First-principles data

We ran MACE-MPA-0 (machine-learned potential) on CuScTe2 (R-3m, no. 166) (remark: without LO-TO splitting) and found that its highest zone-center phonon frequency is 202 cm⁻¹. Measurements on NbSn0.3333 (alloy, Pm-3n) find a formation enthalpy of -21.59 kJ/mol (298 K, Knudsen effusion mass spectrometry at high temperature). When A15 Nb3Sn (Pm-3n) is calculated with HSE06 hybrid DFT, the formation energy is -0.3 eV per atom.